First-principles data

According to r2SCAN+rVV10, CdIn2SiAs4 (I-42m, no. 121) has a percent change of axes for 1 percent of volume (a) of 0.32 and a percent change of axes for 1 percent of volume (c) of 0.36.
According to r²SCAN, TbOCl (P4/nmm) has a rms displacement along one axis at 298 K (Tb) of 0.073 Å, a rms displacement along one axis at 298 K (O) of 0.079 Å and a rms displacement along one axis at 298 K (Cl) of 0.108 Å.
According to r²SCAN, SrZnB2O5 (C2, no. 5) has a strongest infrared line of 1364 cm-1, a strongest infrared line's intensity of 2116 km/mol, a total infrared intensity of 6322 km/mol and a highest polar longitudinal frequency of 1494 cm-1.
According to r2SCAN with spin–orbit coupling, electrons in MgScO(BO3) (Pnma) has a highest power factor over relaxation time (300 K) of 8.7 ×10¹⁰ W/(m K² s), a highest power factor over relaxation time (600 K) of 11 ×10¹⁰ W/(m K² s) and a highest power factor over relaxation time (900 K) of 11 ×10¹⁰ W/(m K² s).
According to r²SCAN, raspite (lead tungstate) (P2_1/c, no. 14) has a highest phonon frequency of 902 cm-1, a highest longitudinal phonon frequency at gamma of 902 cm-1, a mean phonon frequency of 336 cm-1, a Debye temperature of the mean phonon frequency of 644 K, a widest phonon gap of 41 cm-1 and a zero point energy of 62.5 meV/atom.
According to r²SCAN, scheelite-type calcium molybdate (I4_1/a, no. 88) has a static dielectric constant of 10.9. Experimentally, it has a static permittivity of 10.79 (scheelite, tetragonal, ceramic, microwave dielectric measurement).
At the r²SCAN level, Li4Ba3As4 (Immm, no. 71) shows a rms displacement along one axis at 298 K (Li) of 0.145 Å, a rms displacement along one axis at 298 K (Ba) of 0.107 Å and a rms displacement along one axis at 298 K (As) of 0.100 Å.
According to r2SCAN+rVV10 and r2SCAN, Sr4OCl6 (strontium oxychloride) (P6_3mc, no. 186) (remark: signs depend on the cell's orientation) has a piezoelectric strain coefficient (d15) of 5.0 pC/N, a piezoelectric strain coefficient (d31) of 2.1 pC/N and a piezoelectric strain coefficient (d33) of -5.3 pC/N.